orthorhombic La3NTe [Pnma] / r²SCAN+rVV10 (remark: the magnetic order is undecided) / site magnetic moment (max.): 0.09 μ_B / μ_0M_s: 0.06 T / unsigned degree of spin polarisation at EF: 1 %
monoclinic copper phosphide (CuP15) [P21/m], (010)-oriented surface / DFT-r2SCAN / E_surf: 0.08 J/m^2
triclinic Cu11Cd6Sn5RuSiTe18Se6 [P1] / r²SCAN+rVV10 / formation energy: -0.24 eV atom⁻¹
monoclinic Gd2MgB4O10 [P21/c] / DFT-r2SCAN / magnetic moment: 0.00 μB/atom
YBiAsI3 [P3] / r²SCAN+rVV10 / ρ_calc: 5.05 g/cc / energy relative to the most stable decomposition products: 67 meV atom⁻¹ / cohesive energy of the solid: 3.42 eV atom⁻¹
monoclinic SrMn11SeS11 [Cm] / DFT-HSE06 (remark: the magnetic order is undecided) / site magnetic moment (max.): 4.46 μ_B / μ_0M_s: 0.13 T / lowest energy among non-FM spin configurations, referenced to FM: -57 meV per magnetic atom
orthorhombic Be7C2N2 [Pmma] / DFT-HSE06 / calculated band-gap energy: 2.31 eV
orthorhombic RbSi5P3 [Pmmn] / DFT-HSE06 / calculated band-gap energy: 0.91 eV
orthorhombic Y6Ge5Te [Cmcm] / DFT-r2SCAN / ρ_calc: 5.94 g/cc / energy relative to the most stable decomposition products: 51 meV atom⁻¹ / cohesive energy of the solid: 4.94 eV atom⁻¹ / density of states at the Fermi energy: 0.48 per eV per atom
hexagonal boron arsenide [P63mc], (11-24)-oriented surface / DFT-r2SCAN (remark: may be polar) / E_surf: 1.64 J/m^2
rhombohedral intermetallic NiGaSn [R-3m] / r²SCAN, Reuss's bound at 300 K / r2SCAN-calculated K_Reuss at 300 K: 97.1 GPa
η2-CuAl [C2/m], (40-1)-oriented surface / RPBE / WF: 4.28 eV
tetragonal intermetallic CaIr2GaAl [P4/nmm], (001)-oriented surface / r²SCAN+rVV10 / WF: 2.95 eV
trigonal SrBiSbO6 [P312] / r²SCAN+rVV10 / magnetic moment: 0.00 μB/atom
RbCuHfSeS2 [Cmcm] / DD-r²SCANH with spin-orbit coupling / calculated band-gap energy: 1.60 eV
reidite (ZrSiO4) [I41/a] / DFT-r2SCAN / volume: 9.9 Å^3/atom; vs experimental value: volume = 9.81 Å³/atom (diffraction)
tetragonal zinc beryllium tungsten nitride (Zn2BeWN4) [I-4], (101)-oriented surface / DFT-r2SCAN / E_surf: 1.57 J/m^2
Tl3Sc(AsO4)4 [C2/m], (11-4) surface / band alignment in G0W0 (on r²SCAN's bands) / IP (G0W0): 9.13 eV / EA (G0W0, most stable surface): 5.93 eV
monoclinic strontium aluminate [C2] / an estimate of Ce³⁺'s light (r²SCAN+U ΔSCF and a learned potential's force constants) / estimated Ce³⁺ Stokes shift: 0.37 eV / estimated FWHM of each of the two Ce³⁺ emission bands at 300 K: 244 meV
tetragonal SrThSbS [P4/nmm] / r²SCAN+rVV10 / ρ_calc: 6.56 g/cc / energy relative to the most stable decomposition products: 64 meV atom⁻¹ / cohesive energy of the solid: 5.27 eV atom⁻¹ / density of states at the Fermi energy: 0.31 per eV per atom
orthorhombic yttrium silver selenide (YAgSe2) [Pnma] / DFT-r2SCAN / ρ_calc: 5.74 g/cc / energy relative to the most stable decomposition products: 8 meV atom⁻¹ / cohesive energy of the solid: 4.44 eV atom⁻¹; vs experimental value: YAgSe2 (orthorhombic, AgErSe2 type, P212121): density = 5.79 g/cm³ (X-ray density)
CsY4SnSe4 [R-3m] / DFT-r2SCAN / formation energy: -1.79 eV atom⁻¹
Na3Y4AgSe6S2 [P3m1] / derived from HSE06, and from the study of doping limits (r²SCAN, against HSE06's band edges) / energy span from the hole-doping limit to the electron-doping limit: 0.02 eV
monoclinic Cs2CuAlCl5F [P21/m] / DFT-HSE06 / calculated smallest direct band-gap energy Eg,dir: 4.92 eV / calculated electronic band gap Eg with SOC included: 4.83 eV / ρ_calc: 2.36 g/cc / energy relative to the most stable decomposition products: 25 meV atom⁻¹
Tl13Sb5O2 [P-1] / r²SCAN+rVV10 / rigidity modulus: 9 GPa / elastic modulus: 24 GPa
ThCuGeN [P4/nmm], (001) surface / DFT-r2SCAN / ΔE_ads of undissociated NH3 at the r²SCAN level: -0.81 eV
SrPtSi [P213] / DFT-r2SCAN / ρ_calc: 7.48 g/cc / energy relative to the most stable decomposition products: -153 meV atom⁻¹ / cohesive energy of the solid: 5.14 eV atom⁻¹ / density of states at the Fermi energy: 0.17 per eV per atom
tetragonal Na4Cu6Mg2As4SeS12 [I-42m], (100)-oriented surface / DFT-r2SCAN / ionisation energy: 4.14 eV
monoclinic intermetallic MnPdHg [P21/m] / DFT-r2SCAN / formation energy: -0.21 eV atom⁻¹
monoclinic aluminum selenide [Cc] / DFT-HSE06 / calculated band-gap energy: 3.06 eV; vs experimental value: band gap = 3.1 eV
trigonal barium manganese oxide (BaMnO2) [P3121] / r²SCAN+U / site magnetic moment (max.): 3.81 μ_B / μ_0M_s: 0.00 T / lowest energy among non-FM spin configurations, referenced to FM: -86 meV per magnetic atom
tetragonal lithium copper niobium sulfide (Li2CuNbS4) [P-42m] / DFT-r2SCAN / volume: 25.2 Å^3/atom